HfZrTi₂Si₈ (space group Cm), Nb_Ti, 1 in every 4 substituted by r2SCAN+SOC => density of states within about 0.4 eV of the Fermi energy 0.300 states/eV per atom
SnZrS₄, ultrathin sheet by DFT (PBEsol) => ionization energy 6.51 eV
AlN, Va_N⁰, nitrogen-rich, 48 atoms/cell by r2SCAN+D4 (remark: doubtful: it includes the strain energy of another functional's geometry) => defect formation enthalpy ΔH_f 6.80 eV
ordered Mg₀.₅Zn₀.₅O (112̄0) (space group R3m), 9.7 Å slab by DFT (PBE) => ionization energy 5.51 eV
Mg₄Ti₂SiGeO₁₂ (space group R3) by DFT (PBE) => conduction-band effective mass 1.51 m₀
NbRu3O8 (space group Cmmm), neutral Ru vacancy (site 1 of 2), 24-atom cell, from the pure elements by DFT (PBE) => defect formation enthalpy ΔH_f 2.49 eV
CaSnO₃ (space group R3̄) by SevenNet-0 (machine-learned potential) => Hill-averaged shear modulus G_H 52.33 GPa, Young's modulus (Voigt–Reuss–Hill average) 137.3 GPa, elastic stiffness coefficient c11 215.0 GPa, elastic stiffness coefficient c12 108.0 GPa, elastic stiffness coefficient c13 74.00 GPa, elastic stiffness coefficient c33 168.4 GPa; vs lab value: CaSnO3 (Pnma): shear modulus 88 GPa (powder, ultrasonic interferometry)
CaBrCl (space group P2/m) by DFT (PBEsol) => E_f -2.31 eV atom⁻¹